DFT results

When Hg4SSeTe2 (C2/m) is calculated with GGA-PBEsol, the formation energy is -0.08 eV/atom.
When CoMoAs2 (P63/mmc) is calculated with PBEsol+DMFT, the largest lasting moment of a d shell in the paramagnet is 0.111 μB, the largest instantaneous moment of a d shell is 1.756 μB and the mass enhancement of the quasiparticles is 1.218.
We ran GGA-PBEsol on TiNi6Ge6 (P6/mmm) (remark: without LO-TO splitting) and found that its highest zone-center phonon frequency is 362 cm-1.
When Hf2ReRh (P4/mmm) is calculated with r²SCAN, the density of states within about 0.2 eV of the Fermi level is 0.297 states/eV per atom, the shear modulus (Hill average) is 92.58 GPa, the Young's modulus (Hill average) is 241.9 GPa, the elastic constant C11 is 364.5 GPa, the elastic constant C12 is 144.9 GPa and the elastic constant C13 is 122.4 GPa.
We ran r²SCAN on BaSrAu3 (Amm2) (6 GPa) and found that its density of states within about 0.2 eV of the Fermi level is 0.409 states/eV per atom.
When H4MnAs3NS6 (R3) is calculated with HISS, the calculated band gap is 3.40 eV. As measured, it has a band gap of 2.08 eV (optical absorption edge).
When NaS2TaO7 (Cmcm) is calculated with HSE06+D3(BJ), the calculated band gap is 3.96 eV.
When Mg6TiO8 (Fm-3m) is calculated with r²SCAN, the lowest optical phonon at the zone centre (negative if imaginary) is 195.8 cm⁻¹.
We ran rVV10 on C3H6S (P21/c) (remark: without LO-TO splitting) and found that its highest zone-center phonon frequency is 3025 cm-1.
When CaSc2Pt3 (P4/mmm) (-1.5% uniaxial strain along [001]) is calculated with r²SCAN, the volume is 18.8 Å³/atom.
We ran optB88-vdW on Sr2IrPt3In4 (P-4m2) (6 GPa) (remark: doubtful) and found that its density of states within about 0.2 eV of the Fermi level is 0.492 states/eV per atom.
When OsP4 (C2221) is calculated with GGA-PBEsol, the mean electron effective mass is 0.33 m_e.